* YRh2Pb (space group Fm-3m): r2SCAN volume 18.8 Å³/atom
* BaNiO2 (space group Cmcm): r2SCAN+rVV10 with independent particles and HSE06's gap, at 589 nm birefringence at 589 nm, if that lies below the direct gap 0.357, refractive index at 589 nm, if that lies below the direct gap 2.23
* Cs2O (space group Pbcn): r2SCAN+rVV10 volume 30.5 Å³/atom; vs observed: Cs2O (R-3m): volume 33.10 Å³/atom (diffraction)
* Ca3CrN3 (space group P63/m): r2SCAN+rVV10 net magnetic moment 0.00 μB/atom